Computed values

Within PBE, LuCoSn4 (Cmmm, no. 65) is found to have an enthalpy of formation of -0.26 eV per atom. CaIn2Si2 (P4mm, no. 99) was studied in PBEsol, where its average volume per atom equals 27.1 Å³/atom. cubic Li3Bi (Fm-3m) was studied in PBEsol, where its average volume per atom equals 18.3 Å³/atom. CoO (I-4m2) (+3.6% shear strain between [110] and [001]) was studied in rigid-ion Morse (force field) (remark: doubtful), where its E(ε) − E(0) equals 3.001 meV/atom and its tangential stress equals 2.227 GPa. Li5AsO (F-43m) was studied in PBEsol, where its average volume per atom equals 15.0 Å³/atom. Within optB86b-vdW, Ta4Al3Ru (Im-3m, no. 229) (remark: doubtful: the cell is unstable against strain in DFT) is found to have a C11 of 118.0 GPa, a C12 of 213.6 GPa and a C44 of 42.51 GPa. ScAlN2 (P4/mmm) was studied in revPBE, where its average volume per atom equals 10.2 Å³/atom. Within PBEsol, K2FeCoSe4 (C2, no. 5) (+1.2% biaxial strain in the (001) plane) is found to have a net magnetic moment μ of 0.13 μ_B/atom. AuBiSn2O6 (Pmm2, no. 25) was studied in PBEsol, where its calculated E_gap equals 0.65 eV. Within r2SCAN, FeCoPtNi (Pmm2, no. 25) (-0.8% uniaxial strain along [010]) is found to have a density of states within about 0.2 eV of the Fermi energy of 0.824 states/eV per atom, a mean Fermi velocity ⟨v_F⟩ of 3.185 10⁵ m/s, a spin polarization near the Fermi level of -64.96 % and a maximum local spin moment of 3.025 μB. Within PBE, B2 YZn is found to have an enthalpy of formation of -0.36 eV per atom. When YZn (Pm-3m) is measured, the formation enthalpy is -0.4653 eV/atom (powder, 298 K, zinc vapour pressure by dew point). K5AgTe3 (P-62m) was studied in r2SCAN, where its lowest q = 0 optical phonon frequency ν_opt (minus sign if imaginary) equals 17.42 cm^-1.